{"formula": "delafossite LuAgO2", "xc": "MS2", "remark": "doubtful", "hole effective mass (harmonic mean over directions) [m₀]": 0.677}
{"formula": "ordered Mg0.5Zn0.5O", "sg": "Pmma, #51", "case": "biaxially strained by -2% in the (100) plane", "xc": "HSE06@PBE", "computed minimum direct band gap [eV]": 4.096, "experimental value": "Mg0.5Zn0.5O (alloy, P63mc): band gap 4.5 eV (film)"}
{"formula": "AgAl5Se8", "sg": "F-43m, #216", "xc": "MACE-MPA-0+D3(BJ) (machine-learned potential)", "longitudinal sound velocity vl (polycrystalline) [km s⁻¹]": 4.654, "speed of sound (shear waves, polycrystal) [km s⁻¹]": 2.098, "Debye temperature from elastic wave velocities [K]": 253.8}
{"formula": "ordered GaP0.75As0.25", "sg": "Amm2, #38", "xc": "r²SCAN+D4", "computed bandgap [eV]": 1.65, "experimental value": "GaP0.75As0.25 (alloy, F-43m): band gap 2.12 eV (300 K, indirect, single-crystal epitaxial film, optical measurement)"}
{"formula": "Cd5ZnSSe5", "sg": "Pm, #6", "case": "+3.6% uniaxial deformation along [010]", "xc": "mBJ", "computed bandgap [eV]": 1.85}
{"formula": "ordered PbS0.5Se0.5", "sg": "R-3m, #166", "xc": "DFT (PBEsol)", "ΔHf [eV atom⁻¹]": -0.55}
{"formula": "Sr2GaTaO6", "sg": "C2/m, #12", "case": "lattice fixed to that of Sr2InTaO6", "xc": "DFT (PBE)", "mean nearest-neighbor separation [Å]": 2.172, "average nearest-neighbor distance at the 6-coordinate Ga site [Å]": 2.091}
{"formula": "Hf2ZrS6", "sg": "C2/m, #12", "case": "biaxially strained by -1.5% in the (001) plane", "xc": "PBE+D3(BJ)", "remark": "without LO-TO splitting", "highest-frequency Γ mode without LO–TO splitting [cm^-1]": 334}
{"formula": "CoBr2", "case": "two-dimensional crystal", "xc": "MS2", "electron affinity χ [eV]": 4.88}
{"formula": "Cu2NiSe3", "sg": "P-6m2, #187", "xc": "rVV10", "density of states N(E) averaged over approximately EF ± 0.4 eV [states/eV per atom]": 0.667, "electron spin polarization in an energy window around EF [%]": -13.92, "maximum local spin moment [μ_B]": 0.384}
{"formula": "FeTaO4", "sg": "F222, #22", "xc": "HSE06 hybrid DFT", "maximum local spin moment [μ_B]": 4.010, "experimental value": "FeTaO4 (P42/mnm): ordered moment 2.96 μB (for Fe, 77 K)"}
{"formula": "CdHgBe3Se5", "sg": "Imm2, #44", "case": "+2.4% uniaxial deformation along [100]", "xc": "PW91", "remark": "doubtful: it includes the strain energy of another functional's geometry", "E(ε) − E(0) [meV/atom]": 2.810}
{"formula": "HfZrTi2O8", "sg": "Pm", "case": "-1.5% uniaxial strain along [010]", "xc": "MACE-MPA-0 (machine-learned potential)", "volume [Å³/atom]": 11.1}
{"formula": "WReS4", "sg": "Cm, #8", "case": "+3% (100) biaxial strain, out-of-plane dimension fixed", "xc": "DFT (PBEsol)", "remark": "doubtful: the average over energy may be far from the value at the Fermi level itself, and can even change the other way", "density of states N(E) averaged over approximately EF ± 0.2 eV [states/eV per atom]": 0.479}
{"formula": "CuGaI4", "sg": "I-4, #82", "case": "biaxially strained by +2.25% in the (001) plane", "xc": "PET-OMAD-S (machine-learned potential)", "E(ε) − E(0) [meV/atom]": 0.676, "average in-plane stress (tensile positive) [GPa]": 0.128}
{"formula": "Pb2ZrTiO6", "sg": "Amm2, #38", "xc": "PW91", "remark": "doubtful", "electron effective mass [m₀]": 1.10}